Simulation summary

crystal	symmetry	functional	remark	bulk modulus B [GPa]	experiment
LaGa6	P4/nbm	r2SCAN meta-GGA	-	67	-
antiperovskite Co3ZnC	-	r2SCAN meta-GGA	-	205	-
TiS2	#194	r2SCAN+rVV10	-	24	TiS2 (P-3m1): bulk modulus = 45.9 GPa (by x-ray diffraction under pressure)
lukechangite-(Ce) (Na3Ce2(CO3)4F)	-	r2SCAN+U	-	83	-
CaCu3Rh4O12	#204	r2SCAN meta-GGA	In frozen waves, with the same functional and other k-points, the mode nearest to the one at 103i cm⁻¹ lies at 87i, so that frequency is doubtful	230	-
BiGaWO6	#163	r2SCAN meta-GGA	-	145	-
Y5Ir3	#193	r2SCAN meta-GGA	-	89	-
Ti5Te4	I4/m	r2SCAN meta-GGA	-	39	-
LaPdSb	#194	r2SCAN+rVV10	-	84	-
ordered Ba0.25Sr0.75TiO3	#107	r2SCAN meta-GGA	-	146	-
Sr3Lu2O6	#139	r2SCAN meta-GGA	-	102	-
GdGa6	#125	r2SCAN meta-GGA	-	67	-
CaBiO(CO3)F	#54	r2SCAN meta-GGA	-	96	-
Gd5Pt3	#193	r2SCAN meta-GGA	-	74	-
β-Mn-type Mo3Al2C	-	r2SCAN meta-GGA	-	239	bulk modulus = 208.3 GPa (293 K, synchrotron powder XRD in a diamond anvil cell)
BaTi2O5	#62	r2SCAN meta-GGA	-	99	-
Ca2TiSiO6	#225	r2SCAN meta-GGA	-	218	bulk modulus = 188 GPa (ultrasonic interferometry)
hcp Fe	#194	r2SCAN meta-GGA	-	147	bulk modulus = 174 GPa (hcp, 298 K, extrapolated to zero pressure from high-pressure data, synchrotron X-ray diffraction)
Ba4AsPO	Cmcm	r2SCAN+rVV10	-	45	-
Sr3Hf2O7	Ccce	r2SCAN meta-GGA	-	140	-
GeAs2Se4	#166	r2SCAN+rVV10	-	38	-
Sc2Ge2O7	Fd-3m	r2SCAN meta-GGA	-	235	-
alpha-Sn2P2O7	P21/c	r2SCAN meta-GGA	-	22	-
V	#51	r2SCAN meta-GGA	-	188	V (Im-3m): bulk modulus = 158 GPa